GGA-PBEsol gives Ca2CuFeO4 [P4/mmm] a density of states within about 0.2 eV of the Fermi energy of 0.425 states/eV per atom, a spin polarization near the Fermi level of -55.68 % and a maximum spin magnetic moment on a single atom of 2.587 μ_B.
optB88-vdW gives PtB (platinum monoboride) [P6_3/mmc] a density of states within about 0.2 eV of the Fermi energy of 0.391 states/eV per atom and a Fermi velocity averaged over the Fermi surface of 5.965 10⁵ m/s.
GGA-PBEsol predicts that Al1 B1 N6 Sc4 [P3m1] has a computed minimum direct energy gap of 2.185 eV.
PBE+D3(BJ)-ATM gives Ga1 Mg14 Mo1 [Amm2] a density of states within about 0.4 eV of the Fermi energy of 0.560 states/eV per atom.
GGA-PBEsol gives RuCoIrPtSi8 [Pmm2] a distance from platinum to the furthest atom in its first coordination sphere of 2.546 Å.
GGA-PBEsol predicts that a 2D sheet of Nb1 S2 Se2 W1 (+1.5% in-plane biaxial strain) has a mean nearest-neighbour (NN) spacing of 2.460 Å, a geometric thickness (center to center of the outermost atoms) of 3.203 Å, a d_min(S–first shell) of 2.403 Å and a distance from sulfur to the furthest atom in its first coordination sphere of 2.474 Å.
Experiment gives unstrained Mo1 N1 Ta1 (P4/nmm) a volume of 12.34 Å³/atom (diffraction). MACE-MPA-0 (machine-learned potential) gives Mo1 N1 Ta1 [P4/nmm] (-2.25% biaxial strain parallel to (110)) a cell volume per atom of 12 Å^3/atom.
GGA-PBE predicts that N6 Ta1 W5 [Pm] has a density of states within about 0.4 eV of the Fermi energy of 0.475 states/eV per atom.
PBE+SOC gives Lu6GaAlC2 [P4/mmm] (remark: doubtful) a density of states within about 0.2 eV of the Fermi energy of 0.162 states/eV per atom.
GGA-PBE predicts that t-hafnium oxide has a me* of 0.92 mₑ.
HSEsol predicts that Pt3 S1 Se5 [P3m1] has a computed VBM–CBM gap of 0.0 eV.
GGA-PBEsol gives Al2 Ga3 P3 Sb2 [R3m] an E_f of -0.2 eV/atom.
PET-OMat-S (machine-learned potential) gives ordered Hf0.2Zr0.8N [R-3m] (+1% biaxial strain parallel to (0001)) an E(ε) − E(0) of 2.868 meV per atom and a direction-averaged in-plane stress σip (positive for tension) of 3.796 GPa.
GGA-PBE gives Co1 P2 Ru4 Si1 [Pbam] a net spin moment of 0.0 μB per atom.
GGA-PBEsol gives GaAlN2 [P3m1] (-0.8% biaxial strain in the (0001) plane) an orientationally averaged effective hole mass (harmonic average) of 0.660 mₑ, an E(ε) − E(0) of 2.044 meV per atom and a direction-averaged in-plane stress σip (positive for tension) of -3.654 GPa.
GGA-PBEsol predicts that Ag1 Cl6 Cs1 K1 Sb1 [P4/nmm] has a computed minimum direct energy gap of 2.014 eV.
mBJ gives Li1 Na1 Se4 Y2 [Cm] a me* of 0.54 mₑ.
When Al1 La1 (Cmcm) is measured, the band gap is 0 eV (a metal, no gap). r²SCAN gives Al1 La1 [Pm-3m] a computed VBM–CBM gap of 0.0 eV.
GGA-PBEsol predicts that ordered NiGa0.5Al0.5 [Fm-3m] (remark: without LO-TO splitting) has a highest optical phonon frequency at Γ of 311 cm-1.
In experiments on TiO2 (P42/mnm), the volume is 10.38 Å³/atom (diffraction). Buckingham (force field) gives TiO2 (titanium dioxide) [Pnma] a cell volume per atom of 17 Å^3/atom.
rev-vdW-DF2 predicts that Br1 N1 Nb1 [Pmn2_1] (+0.5% [100] uniaxial strain) has a density of states within about 0.2 eV of the Fermi energy of 0.473 states/eV per atom, an E(ε) − E(0) of 0.263 meV per atom and a uniaxial stress (tension positive) of 0.690 GPa.
LDA gives Hf2 N5 Ti2 Zr1 [Imm2] (+1.6% biaxial strain parallel to (100)) a density of states within about 0.2 eV of the Fermi energy of 0.374 states/eV per atom, an E(ε) − E(0) of 9.946 meV per atom and a direction-averaged in-plane stress σip (positive for tension) of 9.147 GPa.
PET-OMat-S (machine-learned potential) predicts that Hf1 Se6 Zr2 [Immm] has a cell volume per atom of 24 Å^3/atom.
SCAN predicts that ZrTiGe2 [Pmma] has a computed VBM–CBM gap of 0.0 eV.
GGA-PBE gives Ni1 O6 Si2 Sr1 [C2/c] (in the unit cell of CaNiSi2O6) a mean nearest-neighbour (NN) spacing of 1.747 Å and an average distance from the Sr site to its 8 nearest neighbors of 2.572 Å.
TPSS predicts that Mg4 N4 Zr1 [P-43m] (+1.5% equibiaxial strain in (001), other strain components zero) has an orientationally averaged effective hole mass (harmonic average) of 1.226 mₑ.
SevenNet-l3i5 (machine-learned potential) predicts that C1 Hf1 Mo1 N1 [P3m1] has an incompressibility of 335 GPa.
r²SCAN gives ordered Ge0.25Si0.75O2 [Immm] (-1.5% biaxial strain parallel to (010)) (remark: without LO-TO splitting) a highest optical phonon frequency at Γ of 978 cm-1.
PET-OMAD-S (machine-learned potential) predicts that wurtzite magnesium telluride (+1% [1-100] uniaxial strain) has an E(ε) − E(0) of 0.332 meV per atom and a uniaxial stress (tension positive) of 0.323 GPa.
PET-OMat-S+D3(BJ) (machine-learned potential) gives MgZnCl4 [P2/m] an incompressibility of 26 GPa.
As measured, unstrained MnAl2O4 (spinel, Fd-3m) has an ordered moment of 3.3 μB (for Mn, neutron diffraction). r²SCAN gives manganese aluminate spinel [Fd-3m] (-1.6% biaxial strain parallel to (001)) a maximum spin magnetic moment on a single atom of 4.433 μ_B, an E(ε) − E(0) of 4.291 meV per atom and a direction-averaged in-plane stress σip (positive for tension) of -4.245 GPa.
SCAN predicts that Mo1 Se2 Te6 W3 [Pm] has a density of states within about 0.4 eV of the Fermi energy of 0.236 states/eV per atom.